Simulation summary

Q: What does HSEsol give for cubic niobium mononitride?
A: The B0 is 364 GPa.
As measured, NbN (Fm-3m) has a bulk modulus of 319 GPa (on a polycrystal).

Task: estimate the PBE0 result for LaIn3 (Pm-3m).
Answer: formation energy -0.60 eV/atom
In the lab, it shows a formation enthalpy of -209 kJ/mol, or -0.542 eV/atom (AuCu3 type, 298 K, calorimetry).

Task: estimate the RPBE result for graphite (C) (P63/mmc) (remark: it relaxed far from the starting structure).
Answer: volume per atom 13.0 Å^3/atom
As measured, it has a volume of 8.82 Å³/atom (diffraction).

Task: estimate the PET-OMat (a learned potential that was trained on PBE), at its own relaxed structure and not DFT's result for δ-AuSn (P6₃/mmc).
Answer: formation energy -0.21 eV/atom
When AuSn (P63/mmc) is measured, the formation enthalpy is -30.5 kJ/mol (at 273 K, by metal solution calorimetry).

Q: What does BLYP give for ScSI (Pmmn) (remark: it relaxed far from the starting structure)?
A: The volume per atom is 52.4 Å^3/atom.

Q: What does DFT-HSE06 give for columbite cobalt niobate (at the r2SCAN-D3 optimized geometry) (remark: on the structure from r²SCAN+D3)?
A: The ion-clamped dielectric constant is 5.02.

Task: estimate the G0W0@HSE06 result for RbAuI₃ (C2/m) (r2SCAN+rVV10 optimized structure).
Answer: calculated Eg 1.23 eV
Experiment gives it a band gap of 1.11 eV (distorted double perovskite, monoclinic, powder absorption spectroscopy).

Q: What does HSEsol give for pyrite-type silicon diphosphide (Pa3̄)?
A: The volume per atom is 15.1 Å^3/atom.
Experiment gives it a volume of 15.36 Å³/atom (diffraction).